| Crystal | Space group | Case | Method | V/N [Å^3/atom] | experiment |
|---|---|---|---|---|---|
| MnIrPtAl | F-43m | - | r2SCAN+rVV10 | 14.0 | - |
| Ag₂In | Cmcm, orthorhombic | - | SevenNet-0 (machine-learned potential) | 19.6 | - |
| Sc₄P₃S | Pm3̄m, cubic | - | DFT-PBEsol | 17.8 | - |
| LaRuNiP₂ | I4̄m2, tetragonal | - | DFT (LDA) | 16.2 | - |
| Nb₂Ru | P3̄m1, trigonal | at 6 GPa | DFT (r2SCAN) | 16.0 | - |
| Al₂Te₅ | Cmc2₁, orthorhombic | - | r2SCAN+D3(BJ) | 32.9 | - |
| B4AlP3As2 | R3m | - | GFN1-xTB (tight binding) | 14.1 | - |
| α-CuInSe₂ | - | +0.8% isotropic strain within the (110) plane | DFT (r2SCAN) | 24.8 | unstrained CuInSe2 (I-42d): volume 24.29 Å³/atom (diffraction) |
| RbKMgH₄ | I4mm, tetragonal | at 10 GPa | SCAN+rVV10 | 12.6 | - |
| ordered Cs₃TeSe₀.₅S₀.₅ | P3, trigonal | - | TM | 45.9 | - |
| cubic perovskite BaNbO₃ | Pm3̄m, cubic | - | DFT (r2SCAN) | 13.8 | volume 13.18 Å³/atom (diffraction) |
| BaS | R3m, rhombohedral | - | DFT-PBEsol | 31.8 | BaS (Fm-3m): volume 32.58 Å³/atom (diffraction) |
| K₂Mg₃GeP₄ | C222, orthorhombic | - | PET-MAD-S 1.6 (machine-learned potential) | 24.7 | - |
| GeNi3Si2 | P4mm | - | MACE-MPA-0 (machine-learned potential) | 12.9 | - |
| Cu₃NbSe₃Te | R3m, rhombohedral | - | DFT (r2SCAN) | 23.6 | - |
| InBr3 | C2/m | - | r2SCAN+D3(BJ) | 31.3 | volume 30.33 Å³/atom (diffraction) |